crystal & space group & system & functional & result \\
\hline
rhombohedral SrHf(BO3)2 & R-3 & - & an estimate of Ce³⁺'s light (r2SCAN+U ΔSCF and a learned potential's force constants) & estimated ΔE_Stokes(Ce³⁺) 0.14 eV; estimated spectral width of each of the two luminescence bands of trivalent cerium at 300 K 151 meV \\
LaPd2Pb & Pmma & - & r2SCAN & cell volume per atom 23 Å^3/atom \\
HfTiO4 & P2/c & (111) surface & r2SCAN & molecular H2 adsorption energy (DFT, r2SCAN) -0.21 eV \\
tetragonal CaCo2Si2 & P4/nmm & - & r2SCAN & magnetic moment per atom 0.0 μ_B/atom \\
monoclinic LiCaMgSiN3 & C2/m & - & an estimate of Ce³⁺'s light (PBEsol ΔSCF and a learned potential's force constants, scaled to measurement) & estimated photon energy of 5d → 4f emission from trivalent cerium 2.13 eV \\
orthorhombic Tm2YSiO5N & Cmc2_1 & Cu in an interstitial position & the study of a defect (r2SCAN, against HSE06's band edges) & defect formation energy (DFE) with EF at the center of the band gap, under defect-favoring growth conditions 3.73 eV; formation energy of interstitial Cu at mid-gap, referenced to elemental Cu 3.73 eV \\
Ta11Pd & Cmmm & - & r2SCAN & calculated band gap 0.0 eV \\
Sr2Pb6La4V5S22 & P-1 & - & r2SCAN+rVV10 & cell volume per atom 23 Å^3/atom \\
monoclinic SrSc2Hf2N5 & C2/m & - & r2SCAN & cell volume per atom 13 Å^3/atom \\
monoclinic Sr3Ru8O18(001) & C2/m & - & r2SCAN & γ_surf 0.8 J/m^2 \\
BaLaY2Pt4 & Pmmn & - & r2SCAN & shear elastic modulus 25 GPa; elastic modulus 68 GPa \\
orthorhombic HgZn2S3(110) & Cmc2_1 & - & HSE06, as a correction to r2SCAN+rVV10 & HSE06 ionisation potential (IP) for the lowest-energy facet 6.45 eV; EA (HSE06) 4.16 eV \\